First-principles data

- Hg(NH2)Br (Pmma): vdW-DF3-opt2 energy of formation -0.3 eV/atom
- trigonal In4Ga3Se3 (P-3), no spin: r²SCAN+rVV10 energy of formation -0.4 eV/atom
- wurtzite CuI (P63mc): hybrid DFT (HSE06) net moment 0.0 μB/atom
- orthorhombic BaHfTeSe2 (Pnma): derived from perturbation theory for the dielectric response (r²SCAN) largest principal refractive index 3.36, largest principal Born charge of Hf 7.92 e
- cubic sodium tungsten bronze Na3W4O12 (Im-3): PBEsol, at 300 K with vibrations volume at 300 K with vibrations by PBEsol 12.10 Å³ per atom
- 211 MAX phase Cr2AlC: PBEsol, quasi-harmonic to first order mean linear thermal expansion at 300 K by PBEsol 7.4 10⁻⁶/K, mean linear thermal expansion from 300 to 1000 K by PBEsol 8.9 10⁻⁶/K, mean Grüneisen parameter at 300 K by PBEsol 1.45, thermal pressure coefficient at 300 K by PBEsol 4.31 MPa/K; vs experimental value: linear thermal expansion coefficient 13 10⁻⁶/K (211 MAX phase, polycrystal, dilatometry)
- CsV3O6(SeO3)2 (P63): DFT (r2SCAN) density 4.10 g/cm³, energy above competing phases -25 meV/atom, cohesive energy 4.95 eV/atom
- orthorhombic YTe3 (Cmcm): DFT (PBEsol) coherence length without defects 12623 nm, product of λ and the phonons' mean square energy 62 meV², London penetration depth without defects 39 nm, logarithmic mean energy of the phonons that couple 11.9 meV
- hexagonal Li2BaSi3 (P6/mmm): DFT (r2SCAN) net moment 0.0 μB/atom
- tetragonal Li4UO5 (I4/m): derived from r²SCAN and from harmonic phonons (PBEsol) harmonic heat capacity per volume at 298 K by PBEsol 3.31 MJ/(m³·K)
- triclinic RbI2 (P-1): DFT (r2SCAN) calculated band gap 0.6 eV
- tetragonal YGaO (P4/nmm): r²SCAN+rVV10 least plasma energy over polarisations 0.81 eV, share of sunlight that a flat surface absorbs 31 %, plasmonic quality −ε1/ε2 at 1064 nm 5.95, reflectance at 1064 nm 71 %, transmittance of daylight through a film 10 nm thick 74 %, contrast of the reflectance between polarisations at 1064 nm 74 points
- Ta5Mo2 (I4/mmm): DFT (r2SCAN) net moment 0.0 μB/atom
- hexagonal Os2B3 (P6_3/mmc): DFT (r2SCAN) net moment 0.0 μB/atom
- Ruddlesden-Popper Ba2PbO4: DD-RSH-CAM with spin-orbit coupling calculated band gap 3.3 eV; vs experimental value: optical gap 1.45 eV (from a Tauc plot, at an unstated temperature, by diffuse reflectance, on a powder)
- monoclinic BaSrBiTaO6 (P2_1): DFT (r2SCAN) volume 15 Å³/atom
- ScGeTe3 (R-3): DFT (r2SCAN) mean electron mass 0.76 m_e
- BaPo2 (P42/mnm): rev-vdW-DF2 energy of formation -0.6 eV/atom
- orthorhombic MgTa2O3N2 (Cmcm): DFT (r2SCAN) energy of formation -2.3 eV/atom
- hexagonal Zr6MoTe2 (P-62m): DFT (r2SCAN) (remark: the magnetic order is undecided) largest atomic moment 0.21 μB, magnetisation 0.07 T, size of the spin polarisation at Fermi level 45 %, lead of parallel spins over the best other order 1 meV per magnetic atom
- Nb5Si3C (P63/mcm): PBEsol, quasi-harmonic to first order mean linear thermal expansion at 300 K by PBEsol 6.2 10⁻⁶/K, mean linear thermal expansion from 300 to 1000 K by PBEsol 6.9 10⁻⁶/K, mean Grüneisen parameter at 300 K by PBEsol 1.59, thermal pressure coefficient at 300 K by PBEsol 3.92 MPa/K
- tetragonal YCdSn (I4/mmm): DFT (r2SCAN) net moment 0.0 μB/atom
- rhombohedral GeCN2 (R-3m): r²SCAN+D4 energy of formation 0.3 eV/atom
- cubic Cs3TlF4 (Pm-3m): hybrid DFT (HSE06) net moment 0.0 μB/atom